Crystal; Symmetry; System; Theory; Remark; Result; observed
N2Sc3Si; No. 194; (10-11) face; r²SCAN; -; surface energy 1.63 J/m²; -
O6SiSrTe; No. 149; -; DD-r²SCANH with spin-orbit coupling; -; calculated band gap 7.23 eV; -
scheelite yttrium niobate; -; spin-unpolarized; HSE06; -; "calculated least direct gap 5.74 eV; density 5.53 g/cm³"; "YNbO4 (fergusonite, tetragonal, I41/a): density 5.7 g/cm³ (natural mineral); YNbO4 (monoclinic fergusonite, C2/c): band gap 4.55 eV (powder, UV-vis diffuse reflectance)"
MoN2Ti; No. 187; (10-12) face; r²SCAN; -; surface energy 2.61 J/m²; -
NiO3PScSr2; No. 129; v_{O}⁰; r²SCAN; -; change of the net moment by a vacancy 0.78 μB; -
perovskite calcium manganate; No. 62; (121) face; r²SCAN+U+rVV10; -; surface energy 1.61 J/m²; -
AlO4ScZn; No. 63; (010) face; r²SCAN; -; surface energy 1.35 J/m²; -
Zn3O(SO4)2; C2/c; (100) surface; r²SCAN+rVV10; -; surface energy 0.70 J/m²; -
Ge4Sb2Te7; R-3m; -; the study of doping limits (r²SCAN+rVV10, against HSE06's band edges); -; "n-type doping limit below the conduction-band bottom 0.69 eV; p-type doping limit above the valence-band top -0.05 eV"; -
SeSi2; No. 59; -; r²SCAN+D4; -; volume 22.2 Å³ per atom; -
GeNi4V; No. 12; -; r²SCAN; -; "density 8.83 g/cm³; energy above competing phases 37 meV/atom; cohesive energy 4.76 eV/atom; states at Fermi level 0.61 per eV per atom"; -
titanium triselenide (TiSe3); No. 11; (10-1) face; r²SCAN+D4; -; surface energy 0.27 J/m²; -
La2ZrO5; Pnma; -; r²SCAN; -; volume 15.7 Å³ per atom; -
Cd3Ga2Te6; No. 5; -; HSE06; -; "calculated least direct gap 1.54 eV; calculated band gap with spin-orbit coupling 1.25 eV"; -
Bi7GaIn8O24; No. 1; -; r²SCANh; -; net moment 0.00 μB per atom; -
NNd3S3; No. 62; -; r²SCAN+rVV10; -; energy of formation -2.25 eV per atom; -
C3TlZr4; No. 194; -; r²SCAN; -; bulk modulus 159 GPa; -
Ni3Sn4; No. 12; (10-1) face, spin-unpolarized; r²SCAN; -; surface energy 1.02 J/m²; -
BiOS2Sb; No. 129; -; r²SCAN+D4; -; energy of formation -0.72 eV per atom; -
Dy2PbTe4; No. 62; -; HSE06; 4f levels left out; "calculated least direct gap 1.68 eV; calculated band gap with spin-orbit coupling 1.20 eV"; -
zinc-blende titanium monocarbide; No. 216; -; r²SCAN; -; net moment 0.00 μB per atom; -
HfSnTi2; No. 63; -; r²SCAN; -; net moment 0.00 μB per atom; -
HfNTiZn; No. 186; -; r²SCAN; -; energy of formation -1.06 eV per atom; -
Y2CoMnO6; P21/c; -; r²SCAN; -; "largest atomic moment 2.57 μB; magnetisation 0.00 T"; -
lithium oxalate (Li2C2O4); No. 14; (10-2) face; r²SCAN; -; surface energy 0.30 J/m²; -
BaY4Si5O17; P21/m; neutral O vacancy; r²SCAN; -; change of the net moment by a vacancy 0.00 μB; -
Zn15NbO16; Cm; (010) surface; r²SCAN; -; surface energy 0.80 J/m²; -
ScPt2Cu; P4/mmm; neutral Sc vacancy; r²SCAN with the RPA's correction; -; energy of a vacancy of Sc with the RPA's correction 3.75 eV; -
hexatitanic acid (Ti6O11(OH)2); No. 12; -; HSE06; -; calculated least direct gap 4.64 eV; -
sodium hydrogen cyanamide (NaCN2H); No. 57; -; r²SCAN+rVV10; -; bulk modulus 34 GPa; -
Bi3In4Pb; No. 140; (110) face; r²SCAN+rVV10; -; work function 4.17 eV; -
FeGd3O6; No. 36; -; r²SCAN; without LO-TO splitting; top optical phonon 652 cm⁻¹; -